## CaCuF<sub>6</sub> in R-3, +0.8% biaxial strain parallel to (0001)
WC results
computed band gap: 0.00 eV

## Li2InGaTe4 in I-4
HSE06 hybrid DFT results
computed band gap: 2.43 eV

## ordered Ga<sub>0.5</sub>Al<sub>0.5</sub>N in P4/mmm, uniaxial [100] strain of -3%
r2SCAN meta-GGA results
computed band gap: 1.58 eV

## Na<sub>2</sub>ScSbTe<sub>4</sub> in P2/m
revTPSS results
computed band gap: 1.06 eV

## Rh<sub>3</sub>Sn in Pm-3m
DFT-LDA results
computed band gap: 0.00 eV

## Al<sub>4</sub>InP<sub>4</sub>Sb in I-4
HSE06 hybrid DFT results
computed band gap: 2.17 eV

## PdAuZn in Cm, -0.75% biaxial strain in the (001) plane
HSEsol results
computed band gap: 0.00 eV

## BaLaAu<sub>2</sub>As<sub>2</sub> in P-3m1
DFT-LDA results
computed band gap: 0.00 eV

## BaB2HfO6 in R-3
GGA-PBEsol results
computed band gap: 4.82 eV

## MgZn<sub>5</sub>Se<sub>6</sub> in P3m1
r²SCAN0 results
computed band gap: 3.56 eV

## ordered BaTe<sub>0.25</sub>S<sub>0.75</sub> in Pm-3m
HSE06 hybrid DFT results
computed band gap: 2.79 eV

## CsNaMg<sub>2</sub>Sb<sub>2</sub> in P-3m1
sX-LDA results
computed band gap: 1.11 eV

## B2 CoFe in Pm-3m, +2.4% biaxial strain parallel to (110)
rev-vdW-DF2 results
computed band gap: 0.00 eV
experimental value: unstrained CoFe (phase not stated): band gap = 0 eV (metallic, no gap)

## AlN in P4<sub>2</sub>/mnm, +2% biaxial strain parallel to (110), zero out-of-plane strain
WC results
computed band gap: 3.50 eV
experimental value: unstrained AlN (hexagonal): band gap = 6.2 eV (300 K, direct)

## Cs<sub>3</sub>CuF<sub>6</sub> in P-1, at a pressure of 2 GPa
HSE06 hybrid DFT results
computed band gap: 3.99 eV

## 1T-SnSe<sub>2</sub>
GW (G0W0@HSE06) results
computed band gap: 1.48 eV
experimental value: band gap = 1.0 eV (1T layered hexagonal (trigonal), optical absorption)

## ordered W<sub>0.5</sub>Mo<sub>0.5</sub>Se<sub>2</sub> in P-6m2
r²SCAN+rVV10 results
computed band gap: 1.06 eV
experimental value: W0.5Mo0.5Se2 (monolayer, P63/mmc): optical gap = 1.57 eV (monolayer, 300 K, photoluminescence)

## Cu2InAlSe4 in I-4
DD-PBE0 results
computed band gap: 1.18 eV

## CuBC<sub>4</sub>N<sub>4</sub> in P-43m, -4.5% [001] uniaxial strain, lateral dimensions fixed
evGW0@PBEsol results
computed band gap: 5.74 eV

## stannite-type Cu<sub>2</sub>ZnGeSe<sub>4</sub>
HSE06 hybrid DFT results
computed band gap: 0.88 eV
experimental value: Cu2ZnGeSe4 (tetragonal): band gap = 1.63 eV

## Fe2Bi2O7 in C2/m
GGA-PBEsol results
remark: doubtful: the gap is so narrow that the bands may be crossed or inverted
computed band gap: 0.12 eV

## GeS<sub>2</sub> in Ibam, using the SiS<sub>2</sub> cell parameters
vdW-DF3-opt1 results
computed band gap: 1.57 eV
experimental value: unstrained GeS2 (amorphous): optical gap = 3.15 eV

## Ti2Rh in I4/mmm, +1% biaxial strain in the (100) plane
GGA-PBEsol results
computed band gap: 0.00 eV
experimental value: unstrained Ti2Rh (phase not stated): band gap = 0 eV (a metal, no gap)

## In<sub>5</sub>N<sub>4</sub> in R-3m, using the Sc<sub>5</sub>N<sub>4</sub> cell parameters
HSE06+D3(BJ) results
computed band gap: 0.00 eV

## WIrRh2 in Cmcm
HSE06 hybrid DFT results
computed band gap: 0.00 eV

## Ag<sub>2</sub>HgSnS<sub>3</sub>Se in Cm, uniaxial [010] strain of +1%
AM05 results
computed band gap: 0.00 eV

## Ba<sub>2</sub>ScBiO<sub>6</sub> in R-3
M05-2X results
computed band gap: 6.96 eV

## K2ZrTaO6 in Fm-3m
r2SCAN meta-GGA results
computed band gap: 0.00 eV

## CdHg<sub>2</sub>ZnTe<sub>4</sub> in P-4m2, -2% biaxial strain parallel to (110)
GW (G0W0@HSE06) results
computed band gap: 0.90 eV

## RbCaSbI<sub>6</sub> in P312, +1.5% biaxial strain parallel to (0001)
DD-r²SCANH results
computed band gap: 4.11 eV

## MgIn<sub>2</sub>Se<sub>4</sub> in I-42m
GW (G0W0@HSE06) results
computed band gap: 2.42 eV

## dolomite (CaMgC<sub>2</sub>O<sub>6</sub>), uniaxial [0001] strain of +0.5%
DFT-LDA results
computed band gap: 4.96 eV